Computed values

| crystal | symmetry | case | method | remark | result | measured |
|---|---|---|---|---|---|---|
| beta-GeTe | - | - | r²SCAN | - | volume per atom 27 Å3/atom | volume = 27.16 Å³/atom (diffraction) |
| rock-salt ZrN | Fm-3m | - | WC | - | calculated E_gap 0.0 eV | band gap = 0 eV (a metal, no gap) |
| rutile TiO2 | - | - | TPSS | - | frequency of the lowest Γ-point optical mode (negative values denote imaginary frequencies) 126.1 1/cm | - |
| Y2PF3 | Cmmm | under 6 GPa | r²SCAN | doubtful: two programs disagree under PBEsol | frequency of the lowest Γ-point optical mode (negative values denote imaginary frequencies) -90.25 1/cm | - |